We ran DFT (PBEsol) on rhombohedral bismuth aluminum sulfide (BiAlS3) (R3c) and found that its cell volume per atom is 20.9 A^3/atom.
We ran RPBE on rutile tin dioxide (P4_2/mnm) and found that its cell volume per atom is 12.8 A^3/atom. In the lab, it shows a volume of 11.91 Å³/atom (diffraction).
When tetragonal Cd2TeSe (P-4m2) (-3.6% biaxial strain in the (110) plane) is calculated with Stillinger-Weber (force field), the cell volume per atom is 29.5 A^3/atom.
We ran DFT (PBE) on rhombohedral strontium tin sulfide (SrSnS3) (R3m) (at 3 GPa) and found that its cell volume per atom is 23.3 A^3/atom.
We ran GFN1-xTB (tight binding) on Ti8CN3 (C222) (+2% biaxial strain in the (001) plane) and found that its cell volume per atom is 12.6 A^3/atom.
We ran MACE-MPA-0 (machine-learned potential) on trigonal zirconium tantalum tungsten nitride (ZrTaW4N6) (P3m1) (+0.5% biaxial strain in the (0001) plane) and found that its cell volume per atom is 10.6 A^3/atom.
When trigonal cadmium zinc telluride (CdZn2Te3) (P3m1) is calculated with DFT (PBEsol), the cell volume per atom is 30.6 A^3/atom.
When ZrTiN2O (Cm) (at 10 GPa) is calculated with CHGNet 0.3.0 (machine-learned potential), the cell volume per atom is 10.8 A^3/atom.
We ran PET-MAD-S 1.6 (machine-learned potential) on stishovite (silica) (P4_2/mnm) and found that its cell volume per atom is 7.8 A^3/atom. When SiO2 (P42/mnm) is measured, the volume is 7.79 Å³/atom (diffraction).
We ran rev-vdW-DF2 on monoclinic PtPdSe3S (P2_1) (+1.5% uniaxial strain along [010]) and found that its cell volume per atom is 21.8 A^3/atom.
We ran PET-OMAD-S (machine-learned potential) on B2 ZrRu (Pm-3m) (+1.2% biaxial strain in the (001) plane) and found that its cell volume per atom is 17.1 A^3/atom. Measurements on unstrained ZrRu (Pm-3m) find a volume of 17.21 Å³/atom (diffraction).
We ran MACE-MPA-0+D3(BJ) (machine-learned potential) on NaNbWO6 (Imma) and found that its cell volume per atom is 15.8 A^3/atom.
We ran MACE-MPA-0 (machine-learned potential) on monoclinic intermetallic In3Ga2 (C2/m) (remark: doubtful) and found that its cell volume per atom is 24.0 A^3/atom.
When Ga3AsSb2 (P3m1) is calculated with PET-OMAD-S (machine-learned potential), the cell volume per atom is 26.6 A^3/atom.
We ran DFT (PBEsol) on NdCd (Pm-3m) (-1% biaxial strain in the (110) plane) and found that its cell volume per atom is 27.2 A^3/atom.
When CoTe2 (Pa-3) is calculated with DFT (PBEsol), the cell volume per atom is 20.1 A^3/atom. When CoTe2 (Pnnm) is measured, the volume is 21.60 Å³/atom (diffraction).